With DFT-PBEsol, we obtain for tetragonal germanium oxide a volume per atom of 9 Å³ per atom. Experiment gives it a volume of 9.26 Å³/atom (diffraction). With DFT-PBEsol, we obtain for ZrMnGaC [P-6m2] a volume per atom of 14 Å³ per atom. With DFT-PBEsol, we obtain for monoclinic TaNbAsP [No. 8] (1/1 superlattice) a volume per atom of 16 Å³ per atom. Calculations on TaNbV2Cr2 [Imm2] (1 + 1 superlattice) with OFR2 yield a volume per atom of 14 Å³ per atom. With DFT-r2SCAN, we obtain for tetragonal Nb2NiRu [No. 123] (1/1 superlattice) a volume per atom of 15 Å³ per atom. Calculations on tetragonal ZnSiAsP [No. 81] (2/2 superlattice) with PET-OMAD-S+D3(BJ) (machine-learned potential) yield a volume per atom of 19 Å³ per atom. With DFT-PBEsol, we obtain for tetragonal Gd2MoO2 [No. 139] a volume per atom of 19 Å³ per atom. Calculations on monoclinic CsHTe [No. 11] with r2SCAN+D3(BJ)-ATM yield a volume per atom of 39 Å³ per atom. Calculations on triclinic AgAuAl2 [No. 2] (2/2 superlattice) with MACE-MPA-0 (machine-learned potential) yield a volume per atom of 17 Å³ per atom. With HSEsol, we obtain for Ag2Ga [Cmcm] a volume per atom of 16 Å³ per atom. Calculations on tetragonal Pd2AlGa [No. 123] (2/2 superlattice) with PET-OMat-S (machine-learned potential) yield a volume per atom of 15 Å³ per atom. With DFT-HSE06, we obtain for orthorhombic Ta6FeRu [No. 38] (1/1 superlattice) a volume per atom of 16 Å³ per atom. Calculations on orthorhombic HfTiAg2 [No. 25] (3/3 superlattice) with DFT-r2SCAN yield a volume per atom of 18 Å³ per atom. With SevenNet-0 (machine-learned potential), we obtain for trigonal CdZn2Bi2 [No. 164] a volume per atom of 27 Å³ per atom. With DFT (LDA), we obtain for cubic nickel digermanide (NiGe2) [No. 225] a volume per atom of 15 Å³ per atom. With DFT-PBEsol, we obtain for monoclinic La2Pd4Sb2AsP [No. 11] (2/2 superlattice) a volume per atom of 20 Å³ per atom. Calculations on Co2TeSeS2 [Pm] (1 + 1 superlattice) with BEEF-vdW (remark: doubtful: the cells may be in different spin or electronic states, so their differences needn't come from the stated change) yield a volume per atom of 17 Å³ per atom. Calculations on monoclinic Sc2AlGaN4 [No. 6] (3/3 superlattice) with DFT-r2SCAN yield a volume per atom of 13 Å³ per atom. Calculations on cubic inverse perovskite Ca3GeO with r2SCAN+D3(BJ)-ATM yield a volume per atom of 21 Å³ per atom. As measured, it has a volume of 21.14 Å³/atom (diffraction). Calculations on orthorhombic CdHgZn4Se2Te4 [No. 21] (2/2 superlattice) with DFT-HSE06 yield a volume per atom of 26 Å³ per atom. Calculations on A-type cerous oxide with MACE-MPA-0 (machine-learned potential) yield a volume per atom of 15 Å³ per atom. Experimentally, Ce2O3 (P321) has a volume of 15.80 Å³/atom (diffraction). With DFT-r2SCAN, we obtain for cubic BaNbO3 a volume per atom of 14 Å³ per atom. In experiments on it, the volume is 13.18 Å³/atom (diffraction). Calculations on tetragonal RuIn2 [No. 123] with MACE-MPA-0 (machine-learned potential) yield a volume per atom of 22 Å³ per atom. Calculations on orthorhombic ZrTiNi2Pd2 [No. 35] (2/2 superlattice) with MACE-MPA-0 (machine-learned potential) yield a volume per atom of 15 Å³ per atom. With MACE-MPA-0 (machine-learned potential), we obtain for MnP-type IrSi [Pnma] a volume per atom of 14 Å³ per atom. In the lab, it shows a volume of 13.99 Å³/atom (diffraction). Calculations on tetragonal In2SbAs [No. 123] (1/1 superlattice) with MACE-MPA-0 (machine-learned potential) yield a volume per atom of 26 Å³ per atom. With DFT-PBEsol, we obtain for Cu2PdAuSn2 [I4mm] (1 + 1 superlattice) a volume per atom of 17 Å³ per atom. Calculations on tetragonal Hf2Zr2MnFe3 [No. 99] (2/2 superlattice) with MACE-MPA-0 (machine-learned potential) yield a volume per atom of 16 Å³ per atom. Calculations on rhombohedral Ti3V3MoFe [No. 148] (2/2 superlattice) with DFT-r2SCAN yield a volume per atom of 14 Å³ per atom. Calculations on trigonal Hf3Zr3Ge2N [No. 157] (1/1 superlattice) with DFT-PBEsol yield a volume per atom of 20 Å³ per atom. Calculations on orthorhombic Pt3Rh3Mg4In2 [No. 51] (2/2 superlattice) with PET-OMat-S (machine-learned potential) yield a volume per atom of 16 Å³ per atom. Calculations on trigonal AuAlS2 [No. 156] with PET-OMat-S (machine-learned potential) yield a volume per atom of 19 Å³ per atom.